Computed values

Formula  Symmetry  Case  Functional  Remark  Result  experimental value
MoFeAl6  C2/m  (100) in-plane biaxial strain of -1.2%  DFT (LDA)  -  D(E) averaged from about 0.2 eV below to about 0.2 eV above E_F 0.524 states/eV per atom; ΔE vs. the undeformed cell 3.952 meV per atom; average in-plane normal stress (+ tensile, − compressive) -3.942 GPa  -
Rh3PtNi2Al6  P4mm  (001) in-plane biaxial strain of -1.5%  DFT-r2SCAN  -  mean atomic volume 12.9 Å³ per atom  -
AlP (aluminium phosphide)  R-3m  -  PBE+D3(BJ)  -  mean atomic volume 20.8 Å³ per atom  -
PbSi2C3  I-4m2  -  DFT-PBEsol  -  elastic stiffness c33 277.1 GPa; elastic stiffness c44 141.4 GPa  -
Tl3AsSe3  R3m  at 3 GPa  HSE06@PBE  -  calculated bandgap energy 0.63 eV  Tl3AsSe3 (R3m) at ambient pressure: band gap 1.3 eV
LiZnP  F-43m  +2% biaxial strain in the (001) plane, other dimensions held  HSE06@PBE  -  calculated lowest direct bandgap 2.095 eV  -
Ti3Nb2CN4  R3m  -  DFT-PBEsol  -  mean atomic volume 9.9 Å³ per atom  -
Pb3ZrNb2O9  Cmmm  -  DFT-HSE06  -  calculated bandgap energy 0.00 eV  -
TiHfCN  Cm  -1.5% uniaxial strain parallel to [010]  DFT-r2SCAN  -  D(E) averaged from about 0.4 eV below to about 0.4 eV above E_F 0.263 states/eV per atom  -
InAsO4 (indium(III) arsenate)  Cmmm  -  mBJ  -  calculated lowest direct bandgap 2.067 eV  -
ZnCd3O4  P-43m  +2.25% uniaxial strain along [001]  DFT-HSE06  -  calculated bandgap energy 1.19 eV  unstrained ZnCd3O4 (alloy, Fm-3m): optical gap 2.8 eV
Rb2GeSnIBr5  Pmmm  -  PET-OMat-S (machine-learned potential)  -  mean atomic volume 39.0 Å³ per atom  -
Au2CuSn3  P-3m1  +2% uniaxial strain parallel to [1-100]  PBE+D3(BJ)  -  D(E) averaged from about 0.4 eV below to about 0.4 eV above E_F 0.348 states/eV per atom  -
SrTl  Pm-3m  -  DFT-PBE  -  D(E) averaged from about 0.2 eV below to about 0.2 eV above E_F 0.611 states/eV per atom; Fermi-surface average of v_F 7.547 10⁵ m/s; orientationally averaged unscreened plasma frequency 5.391 eV; (ρλ)_avg over directions 13.85 10⁻¹⁶ Ω m²  -
rock-salt strontia  Fm-3m  +2% uniaxial strain parallel to [001]  GW (G₀W₀@PBE)  -  calculated lowest direct bandgap 4.997 eV  unstrained SrO (NaCl type, Fm-3m): smallest direct gap 5.79 eV (single crystal, 2 K, direct gap at X point)
GeAs2S2Te2  I-4m2  -  DFT-PBE  -  mean atomic volume 23.9 Å³ per atom  -
K2SiF6 (potassium fluorosilicate)  Fm-3m  (111) in-plane biaxial strain of +1%  DFT (LDA)  -  mean atomic volume 13.3 Å³ per atom  unstrained K2SiF6 (Fm-3m): volume 14.99 Å³/atom (diffraction)
Mg2ZnO3  P-3m1  -  rigid-ion Morse (force field)  without LO-TO splitting  highest phonon wavenumber at q = 0 (without LO–TO splitting) 713 cm^-1  -
In3GaSe2S2  P3m1  (0001) in-plane biaxial strain of +1.5%  PBE+D3(BJ)  -  length of lattice vector a 3.932 Å; c 16.12 Å; ρ_calc 4.893 g/cm^3; average nearest-neighbour interatomic distance 2.566 Å; distance from gallium to the closest atom in its first coordination shell 2.458 Å; longest Ga bond length in the first coordination shell 2.621 Å  -
MoSTe  R3m  -  GW (G₀W₀@PBE)  -  calculated bandgap energy 0.81 eV  -
Cu2O (copper(I) oxide)  Pn-3m  -  GW (G₀W₀@LDA)  -  calculated bandgap energy 1.30 eV  band gap 2.1 eV (direct)
CoPt2NiSi4  Pm  +1.5% biaxial strain in the (001) plane  DFT-PBEsol  -  mean atomic volume 13.4 Å³ per atom  -
MgCoTi2O6  R3  +2.4% uniaxial strain parallel to [1-100]  DFT-PBE  -  mean atomic volume 10.6 Å³ per atom  -
Hf2TiSiO8  Cmm2  +1% biaxial strain in the (100) plane  DFT-PBE  -  mean atomic volume 11.2 Å³ per atom  -